Calculated properties

compound  space group  system  method  remark  result  lab value
Rb₂SiCl₆  Fm-3m, cubic  -  DFT (PBEsol)  -  cell volume per atom 26.2 Å3/atom  -
chalcopyrite CdSnP2  I-42d  +4.5% shear strain between [110] and [001]  r2SCAN meta-GGA  -  frequency of the lowest Γ-point optical mode (negative values denote imaginary frequencies) 59.49 cm-1  -
SnGe₇Si₄  P1, triclinic  biaxially strained by +1.6% in the (001) plane  HISS+SOC  -  cell volume per atom 22.9 Å3/atom  -
Sr3AsSb  Pmmn  -  DFT (PBEsol)  -  ΔE_f -1.09 eV/atom  -
ordered HfGa₀.₅Al₀.₅  Fm-3m, cubic  -  MACE-MPA-0 (machine-learned potential)  -  cell volume per atom 18.9 Å3/atom  -
chalcopyrite MgSiAs₂  -  (100) plane strained biaxially by +1.6%, remaining dimensions unchanged  HSE06 hybrid DFT  -  calculated smallest valence-to-conduction band gap at the same k-point 1.932 eV  unstrained MgSiAs2 (I-42d): optical gap 1.83 eV (at an unstated temperature)
In₄TaHf  P4/mmm, tetragonal  biaxially strained by +1% in the (001) plane  r2SCAN meta-GGA  -  frequency of the lowest Γ-point optical mode (negative values denote imaginary frequencies) 62.88 cm-1  -
Zn₂MgSe₃  Pmn2₁, orthorhombic  -  r2SCAN meta-GGA  without LO-TO splitting  ω_max(Γ) 311 cm-1  -
SrLiP  P-6m2, hexagonal  biaxially strained by +1.2% in the (11-20) plane  DFT-LDA  -  frequency of the lowest Γ-point optical mode (negative values denote imaginary frequencies) 126.3 cm-1  -
GaB₃Sb₃As  Pmm2, orthorhombic  -  PET-MAD-S 1.6 (machine-learned potential)  -  cell volume per atom 19.1 Å3/atom  -
ordered Mo₀.₅W₀.₅C  P-1, triclinic  -  HSE06 hybrid DFT  -  cell volume per atom 11.0 Å3/atom  -
Ni₅Mo  Cmmm, orthorhombic  -  DFT (PBEsol)  -  DOS within ~0.2 eV of E_F 0.910 states/eV per atom  -
ZnCsRbO₂  I4mm, tetragonal  -  SevenNet-l3i5 (machine-learned potential)  -  cell volume per atom 26.2 Å3/atom  -
RuLiF₆  P312, trigonal  -  PBEsol+DMFT  -  calculated energy gap 1.91 eV  -
CuAg₂AsO₄  P1, triclinic  -  DFT (PBEsol)  -  ΔE_f -0.64 eV/atom  -
Co₂YGe₂  I4/mmm, tetragonal  (001) plane strained biaxially by +3%, remaining dimensions unchanged  BEEF-vdW  -  calculated energy gap 0.00 eV  -
Al₅RhIr₄  P4/m, tetragonal  -  WC  -  DOS within ~0.2 eV of E_F 0.292 states/eV per atom  -
FrOsF6  R-3m  -1% biaxial strain in the (10-10) plane  DFT (PBEsol)  without LO-TO splitting  ω_max(Γ) 664 cm-1  -
SnCu₃  I4/mmm, tetragonal  -  r2SCAN meta-GGA  -  crystal density 9.179 g/cm^3; average nearest-neighbor distance 2.694 Å; a-axis lattice constant 3.856 Å; cell length c 7.526 Å; mean distance between the tin site and the 12 closest atoms 2.705 Å  SnCu3 (orthorhombic Cu3Ti type, Pmmn): density 8.9 g/cm³
InPd₂Li  Fm-3m, cubic  -  DFT-LDA  -  calculated energy gap 0.00 eV  -
Mg2SeTe  R3m  -  PET-OMAD-S (machine-learned potential)  -  ΔE_f -1.00 eV/atom  -
WTaSe₃S  Pm, monoclinic  biaxially strained by +1.5% in the (001) plane  r2SCAN+D3(BJ)  -  a-axis lattice constant 5.890 Å; b-axis length 3.398 Å; cell length c 6.581 Å; crystal density 8.354 g/cm^3; average nearest-neighbor distance 2.499 Å; shortest Ta–neighbor distance in the first coordination shell 2.445 Å  -
ZnLiRbF₆  P312, trigonal  uniaxially strained by -1.5% along [0001]  r2SCAN meta-GGA  -  mean lateral strain ε_lat 0.446 %  -
KYNa₂I₅Br  P1, triclinic  -  PET-OMat-S (machine-learned potential)  -  cell volume per atom 43.0 Å3/atom  -
Pd₂Nb₃Hf₃  Immm, orthorhombic  -  r2SCAN+SOC  doubtful: the cell and its end members may not have kept one structure  mixing enthalpy with respect to Cmmm Nb₃Pd and Cmmm Hf₃Pd 45.58 meV per atom  -
ordered Sr₀.₅Ca₀.₅CuGa  P-3m1, trigonal  -  r2SCAN+D3(BJ)+SOC  -  ΔE_f -0.30 eV/atom  -
Mn₇Pd  Fm-3m, cubic  -  DFT (PBEsol)  -  ΔE_f 0.10 eV/atom  -
TiTa₃Nb₄Si₄  C2/m, monoclinic  -  DFT (PBEsol)  -  ΔE_f -0.54 eV/atom  -
InAg₃  P-6m2, hexagonal  at the lattice parameters of Ag₃Al  DFT (PBEsol)  -  DOS within ~0.2 eV of E_F 0.210 states/eV per atom; mean Fermi velocity ⟨v_F⟩ 11.60 10⁵ m/s  -
Ta₂SiP  P4mm, tetragonal  -  rVV10  -  cell volume per atom 16.1 Å3/atom  -
ordered Hf₃Sc₀.₅In₀.₅N  Amm2, orthorhombic  -  TM  -  calculated energy gap 0.00 eV  -
CuMgNaSe₂  P2/c, monoclinic  -  MACE-MPA-0 (machine-learned potential)  without LO-TO splitting  ω_max(Γ) 317 cm-1  -